Calculated properties

- Ge (P63/mmc): PBEsol lowest ω_opt(Γ) (< 0 if imaginary) -40.28 cm^-1
- InAlO3 (R-3c), lattice fixed to that of LaAlO3: PBE+D3(BJ) lowest ω_opt(Γ) (< 0 if imaginary) -124.2 cm^-1
- ordered MgSn0.5Si0.5O3 (R3): PBE lowest ω_opt(Γ) (< 0 if imaginary) 187.9 cm^-1
- InScO3 (P3m1): SevenNet-l3i5 (machine-learned potential) lowest ω_opt(Γ) (< 0 if imaginary) 124.3 cm^-1
- Bi2Te2Se, two-dimensional crystal, in-plane strain: -1%, biaxial: PET-OMat-S+D3(BJ) (machine-learned potential) lowest ω_opt(Γ) (< 0 if imaginary) 38.00 cm^-1
- ordered Mg0.5Zn0.5O (R-3m): r2SCAN lowest ω_opt(Γ) (< 0 if imaginary) 112.5 cm^-1, ⟨ε_∞⟩ 3.760, directionally averaged long-wavelength refractive index 1.939, double refraction (n_e − n_o) -0.030
- Cr2AlNbS6 (R3): PET-OMat-S (machine-learned potential) lowest ω_opt(Γ) (< 0 if imaginary) 151.3 cm^-1
- ScAlO3 (P63/mmc): PBEsol lowest ω_opt(Γ) (< 0 if imaginary) 133.9 cm^-1, ⟨ε_∞⟩ 4.101, directionally averaged long-wavelength refractive index 2.025, double refraction (n_e − n_o) -0.086
- W2VN3 (Pmn2_1): PET-OMat-S (machine-learned potential) lowest ω_opt(Γ) (< 0 if imaginary) 100.2 cm^-1
- ordered Cs0.5Na0.5F (R-3m): revPBE lowest ω_opt(Γ) (< 0 if imaginary) 85.03 cm^-1
- ordered In0.75Ga0.25N (P3m1): r2SCAN lowest ω_opt(Γ) (< 0 if imaginary) 65.80 cm^-1
- W2MoSi6 (C222): PBEsol lowest ω_opt(Γ) (< 0 if imaginary) 155.9 cm^-1
- antiperovskite Ca3PbO (Pm-3m), at 1 GPa: PET-OMAD-S (machine-learned potential) lowest ω_opt(Γ) (< 0 if imaginary) 108.1 cm^-1
- cubic potassium metaniobate, +2% biaxial strain parallel to (001): PET-MAD-S 1.6+D3(BJ) (machine-learned potential) lowest ω_opt(Γ) (< 0 if imaginary) -276.2 cm^-1
- BAlPSb (P3m1): LDA lowest ω_opt(Γ) (< 0 if imaginary) 90.68 cm^-1
- ordered Hg0.5Zn0.5S0.5Te0.5 (R3m): MACE-MPA-0 (machine-learned potential) lowest ω_opt(Γ) (< 0 if imaginary) 34.91 cm^-1
- Ta2S5 (Pmmn): PBEsol lowest ω_opt(Γ) (< 0 if imaginary) 25.65 cm^-1
- Sn2CO2, sheet, +1.5% biaxial strain in its plane: MACE-MPA-0+D3(BJ) (machine-learned potential) lowest ω_opt(Γ) (< 0 if imaginary) 96.90 cm^-1
- ScNbSiGe (Pmc2_1): SevenNet-l3i5 (machine-learned potential) lowest ω_opt(Γ) (< 0 if imaginary) 113.3 cm^-1
- ordered Sn0.5Ge0.5 (F-43m), +3% biaxial strain parallel to (001): PET-OMAD-S (machine-learned potential) lowest ω_opt(Γ) (< 0 if imaginary) 215.6 cm^-1
- Pb3Sc2O5F2 (I4/mmm): SevenNet-l3i5 (machine-learned potential) lowest ω_opt(Γ) (< 0 if imaginary) -96.48 cm^-1
- Pt4GeSi3 (R3), on the lattice of Co4GeSi3: PBEsol lowest ω_opt(Γ) (< 0 if imaginary) 78.03 cm^-1
- MgO (Fm-3m), -1.2% biaxial strain in the (001) plane: PBE lowest ω_opt(Γ) (< 0 if imaginary) 341.3 cm^-1, ⟨ε_∞⟩ 3.143, directionally averaged long-wavelength refractive index 1.773, double refraction (n_e − n_o) 0.014; vs expt.: unstrained MgO (Fm-3m): electronic permittivity 3 (square of refractive index), refractive index 1.735 (at 589 nm)
- Si5CGe4 (Imm2): MACE-MPA-0 (machine-learned potential) lowest ω_opt(Γ) (< 0 if imaginary) 73.39 cm^-1
- ScGe2SbS5 (P3m1): LDA lowest ω_opt(Γ) (< 0 if imaginary) 39.77 cm^-1
- GaAl2AsSb2 (P3m1), -2.25% biaxial strain in the (0001) plane, other dimensions held: PBE lowest ω_opt(Γ) (< 0 if imaginary) 41.19 cm^-1
- Ag2Ge2O3 (R-3m), P = 4.5 GPa: PBEsol lowest ω_opt(Γ) (< 0 if imaginary) -127.5 cm^-1
- 1T-stannic selenide (P-3m1), uniaxial strain ε = +0.5% along [11-20]: MACE-MPA-0+D3(BJ) (machine-learned potential) lowest ω_opt(Γ) (< 0 if imaginary) 116.5 cm^-1
- AlBN2 (R3m), biaxially strained by +1% in the (0001) plane, cell otherwise fixed: PET-MAD-S 1.6 (machine-learned potential) lowest ω_opt(Γ) (< 0 if imaginary) 320.0 cm^-1
- niobium monophosphide (NbP) (I4_1md), +2.25% biaxial strain parallel to (001): PBEsol lowest ω_opt(Γ) (< 0 if imaginary) 173.7 cm^-1
- HfSeO, two-dimensional crystal, in-plane strain: +0.5%, biaxial: PBEsol lowest ω_opt(Γ) (< 0 if imaginary) 128.9 cm^-1
- hcp cobalt metal (P6_3/mmc): PBEsol lowest ω_opt(Γ) (< 0 if imaginary) 163.9 cm^-1